First-principles data

| Formula | Space group | Case | experimental value | Functional | Remark | Result |
|---|---|---|---|---|---|---|
| MgZn4S3Se2 | R3m | -1.6% biaxial strain in the (0001) plane | - | DFT (PBEsol) | - | unit cell dimension a 3.841 Å; length of lattice vector c 48.60 Å; crystallographic density D_x 4.331 g/cc; mean nearest-neighbor separation 2.344 Å; shortest Zn–X distance (X in the first shell) 2.313 Å; longest Zn–neighbour distance in the first coordination sphere 2.436 Å |
| CoLi5F8 | R-3m | - | - | PBE+U | - | unit cell dimension a 5.837 Å; length of lattice vector c 14.69 Å |
| fergusonite NbYO4 | - | - | a = 7.645, b = 10.999, c = 5.317 Å (structure refinement by Weitzel & Schröcke, on the paper's own axes), density 5.52 g/cm³ | DFT (PBE) | - | unit cell dimension a 7.140 Å; cell parameter along the b axis 11.09 Å; length of lattice vector c 5.128 Å; crystallographic density D_x 5.410 g/cc; mean nearest-neighbor separation 1.960 Å; cell angle beta (conventional cell) 132.0 deg |
| Ga9Ni2Ca | P6/mmm | - | - | DFT (PBE) | - | unit cell dimension a 7.976 Å; length of lattice vector c 3.898 Å |
| Ga2InP3 | Cmc2_1 | - | - | DFT (PBE) | - | unit cell dimension a 3.977 Å; cell parameter along the b axis 20.76 Å; length of lattice vector c 6.564 Å; crystallographic density D_x 4.255 g/cc; mean nearest-neighbor separation 2.412 Å; shortest Ga–X distance (X in the first shell) 2.376 Å |
| Hf2Nb3 | Fmmm | -0.75% biaxial strain in the (100) plane | - | DFT (PBE) | - | unit cell dimension a 3.419 Å; cell parameter along the b axis 4.886 Å; length of lattice vector c 23.39 Å; crystallographic density D_x 10.81 g/cc; mean nearest-neighbor separation 2.834 Å; shortest Nb–X distance (X in the first shell) 2.718 Å |
| Co3Ru5MoNb3 | Pmm2 | +1% axial strain in the [001] direction | - | DFT (PBE) | - | unit cell dimension a 3.744 Å; cell parameter along the b axis 3.820 Å; length of lattice vector c 11.85 Å; crystallographic density D_x 10.35 g/cc; mean nearest-neighbor separation 2.643 Å; shortest Nb–X distance (X in the first shell) 2.580 Å |
| Sn4S5Se2Te | Cm | - | - | DFT (r2SCAN) | - | unit cell dimension a 13.05 Å; cell parameter along the b axis 7.613 Å; length of lattice vector c 7.578 Å; crystallographic density D_x 4.908 g/cc; mean nearest-neighbor separation 2.634 Å; cell angle beta (conventional cell) 124.2 deg |
| Fe8WMoHf2 | P3m1 | - | - | DFT (PBEsol) | doubtful | unit cell dimension a 4.705 Å; length of lattice vector c 7.789 Å; crystallographic density D_x 12.05 g/cc; mean nearest-neighbor separation 2.459 Å |
| PtPd2Fe | Pmmm | +1.6% axial strain in the [010] direction | - | DFT (PBEsol) | - | unit cell dimension a 2.691 Å; cell parameter along the b axis 3.888 Å; length of lattice vector c 5.408 Å; crystallographic density D_x 13.61 g/cc; mean nearest-neighbor separation 2.658 Å; shortest Pt–X distance (X in the first shell) 2.691 Å |
| Sn2MgGeO4 | Cm | - | - | rev-vdW-DF2 | - | unit cell dimension a 4.824 Å; cell parameter along the b axis 4.491 Å; length of lattice vector c 11.45 Å; crystallographic density D_x 5.415 g/cc; mean nearest-neighbor separation 2.026 Å; cell angle beta (conventional cell) 99.94 deg |
| alpha-V2O5 | Pmmn | biaxial ε_∥ = +0.5%, (100) plane | V2O5 (Pmmn): a = 11.51, c = 4.37 Å (single crystal, on the paper's own axes); unstrained V2O5 (orthorhombic, Pmmn): density 3.35 g/cm³ (theoretical density) | DFT (PBEsol) | - | unit cell dimension a 3.530 Å; cell parameter along the b axis 11.59 Å; length of lattice vector c 4.356 Å; crystallographic density D_x 3.389 g/cc; mean nearest-neighbor separation 1.691 Å; shortest O–X distance (X in the first shell) 1.583 Å |
| RuCo2NiSi8 | R3m | at 2.5 GPa | - | DFT (r2SCAN) | - | unit cell dimension a 3.760 Å; length of lattice vector c 38.20 Å; crystallographic density D_x 5.351 g/cc; mean nearest-neighbor separation 2.285 Å; shortest Ru–X distance (X in the first shell) 2.378 Å; longest Ru–neighbour distance in the first coordination sphere 2.545 Å |
| Ti4CaSrBa2O12 | I4/mmm | biaxial ε_∥ = -2%, (110) plane | - | DFT (PBEsol) | - | unit cell dimension a 7.840 Å; length of lattice vector c 7.676 Å; crystallographic density D_x 5.534 g/cc; mean nearest-neighbor separation 2.088 Å; shortest Ca–X distance (X in the first shell) 2.646 Å; longest Ca–neighbour distance in the first coordination sphere 2.950 Å |
| GaP | R-3m | biaxial ε_∥ = -1.6%, (10-10) plane | unstrained GaP (cubic -43m, F-43m): density 4130 kg/m³, or 4.13 g/cm³ | DFT (PBE) | - | unit cell dimension a 3.891 Å; length of lattice vector c 18.99 Å; crystallographic density D_x 4.080 g/cc; mean nearest-neighbor separation 2.290 Å; shortest Ga–X distance (X in the first shell) 2.381 Å; longest Ga–neighbour distance in the first coordination sphere 2.450 Å |
| Mo4S4SeTe3 | Cm | biaxial ε_∥ = -1.6%, (100) plane | - | PBE+D3(BJ) | - | unit cell dimension a 26.61 Å; cell parameter along the b axis 3.236 Å; length of lattice vector c 5.589 Å; crystallographic density D_x 6.870 g/cc; mean nearest-neighbor separation 2.482 Å; shortest Te–X distance (X in the first shell) 2.682 Å |
| ordered Ga0.5Al0.5N | Cm | - | - | DFT (PBE) | - | unit cell dimension a 11.65 Å; cell parameter along the b axis 3.174 Å; length of lattice vector c 5.491 Å; crystallographic density D_x 4.624 g/cc; mean nearest-neighbor separation 1.919 Å; cell angle beta (conventional cell) 118.1 deg |
| marcasite-type FeSe2 | Pnnm | +1% biaxial strain in the (010) plane | FeSe2 (Pnnm): a = 4.789, b = 5.777, c = 3.579 Å (148 K, diffraction, on the paper's own axes); unstrained FeSe2 (Pnnm): density 7.134 g/cm³ (300 K) | DFT (PBE) | - | unit cell dimension a 4.857 Å; cell parameter along the b axis 5.771 Å; length of lattice vector c 3.642 Å; crystallographic density D_x 6.956 g/cc; mean nearest-neighbor separation 2.375 Å; shortest Se–X distance (X in the first shell) 2.375 Å |
| ZrAl2BaO6 | R32 | pressurized to 4 GPa | - | DFT (PBE) | - | unit cell dimension a 5.364 Å; length of lattice vector c 13.18 Å; crystallographic density D_x 5.743 g/cc; mean nearest-neighbor separation 2.002 Å; shortest Ba–X distance (X in the first shell) 2.499 Å; longest Ba–neighbour distance in the first coordination sphere 2.865 Å |
| InB2N3 | Cmc21 | - | - | DFT (PBEsol) | - | unit cell dimension a 2.779 Å; cell parameter along the b axis 16.16 Å; length of lattice vector c 4.424 Å; crystallographic density D_x 5.968 g/cc; mean nearest-neighbor separation 1.666 Å; shortest In–X distance (X in the first shell) 2.114 Å |
| CrTiCN | Cm | - | - | DFT (PBEsol) | - | unit cell dimension a 5.062 Å; cell parameter along the b axis 2.991 Å; length of lattice vector c 5.044 Å; crystallographic density D_x 5.824 g/cc; mean nearest-neighbor separation 2.052 Å; cell angle beta (conventional cell) 110.0 deg |
| Fe2PCl | P4mm | +2% axial strain in the [110] direction | - | rev-vdW-DF2 | - | unit cell dimension a 3.475 Å; length of lattice vector c 5.617 Å; crystallographic density D_x 4.361 g/cc; mean nearest-neighbor separation 2.312 Å; shortest P–X distance (X in the first shell) 2.281 Å; longest P–neighbour distance in the first coordination sphere 2.281 Å |
| GaSc2N3 | P-3m1 | biaxial ε_∥ = -0.5%, (0001) plane | - | DFT (PBEsol) | - | unit cell dimension a 3.108 Å; length of lattice vector c 7.510 Å; crystallographic density D_x 5.329 g/cc; mean nearest-neighbor separation 2.177 Å; shortest N–X distance (X in the first shell) 2.150 Å; longest N–neighbour distance in the first coordination sphere 2.218 Å |
| γ-CuTi | P4/nmm | - | a = 3.118, c = 5.921 Å (θ-CuTi); CuTi (amorphous): density 6.25 g/cm³ | DFT (PBEsol) | - | unit cell dimension a 3.077 Å; length of lattice vector c 5.843 Å; crystallographic density D_x 6.690 g/cc; mean nearest-neighbor separation 2.566 Å; shortest Ti–X distance (X in the first shell) 2.606 Å; longest Ti–neighbour distance in the first coordination sphere 3.127 Å |
| Ni3Co3Fe2 | P4mm | -0.5% axial strain in the [001] direction | - | DFT (PBEsol) | - | unit cell dimension a 3.493 Å; length of lattice vector c 6.926 Å; crystallographic density D_x 9.129 g/cc; mean nearest-neighbor separation 2.450 Å; shortest Fe–X distance (X in the first shell) 2.438 Å; longest Fe–neighbour distance in the first coordination sphere 2.480 Å |
| Hf2SrBaO6 | P4/mmm | biaxial ε_∥ = +1.6%, (110) plane | - | DFT (PBEsol) | - | unit cell dimension a 4.136 Å; length of lattice vector c 8.381 Å; crystallographic density D_x 7.853 g/cc; mean nearest-neighbor separation 2.237 Å; shortest O–X distance (X in the first shell) 2.065 Å; longest O–neighbour distance in the first coordination sphere 2.126 Å |
| SiO2 | P6222 | - | a = 4.999, c = 5.457 Å (high quartz, high-temperature form), density 2533 kg/m³ (β-quartz, high-temperature phase) | DFT (r2SCAN) | - | unit cell dimension a 5.062 Å; length of lattice vector c 5.545 Å; crystallographic density D_x 2.433 g/cc; mean nearest-neighbor separation 1.609 Å; shortest Si–X distance (X in the first shell) 1.609 Å; longest Si–neighbour distance in the first coordination sphere 1.609 Å |
| ordered Sn0.2Si0.8 | C2/m | - | - | DFT (PBE) | doubtful: a label or description may not fit the structure that was computed | unit cell dimension a 6.625 Å; cell parameter along the b axis 3.827 Å; length of lattice vector c 17.12 Å; cell angle beta (conventional cell) 97.36 deg |
| KBBF (Be2KBO3F2) | R32 | biaxial ε_∥ = -0.75%, (0001) plane | unstrained Be2KBO3F2 (R32): a = 4.427, c = 18.744 Å, density 2.41 g/cm³ (single crystal) | DFT (PBE) | - | unit cell dimension a 4.425 Å; length of lattice vector c 19.65 Å; crystallographic density D_x 2.301 g/cc; mean nearest-neighbor separation 1.609 Å; shortest Be–X distance (X in the first shell) 1.547 Å; longest Be–neighbour distance in the first coordination sphere 1.636 Å |
| VInP2I2 | P-6m2 | - | - | PBE+D3(BJ) | - | unit cell dimension a 3.768 Å; length of lattice vector c 12.29 Å; crystallographic density D_x 5.288 g/cc; mean nearest-neighbor separation 2.674 Å |
| ordered W0.5Mo0.5O3 | P4cc | +0.75% axial strain in the [001] direction | - | DFT (PBEsol) | - | unit cell dimension a 5.206 Å; length of lattice vector c 7.992 Å; crystallographic density D_x 5.761 g/cc; mean nearest-neighbor separation 1.816 Å; shortest W–X distance (X in the first shell) 1.764 Å; longest W–neighbour distance in the first coordination sphere 1.901 Å |
| SnCSi2O8 | P3m1 | at 4.5 GPa | - | DFT (PBEsol) | - | unit cell dimension a 5.221 Å; length of lattice vector c 8.618 Å; crystallographic density D_x 2.571 g/cc; mean nearest-neighbor separation 1.518 Å; shortest O–X distance (X in the first shell) 1.356 Å; longest O–neighbour distance in the first coordination sphere 1.599 Å |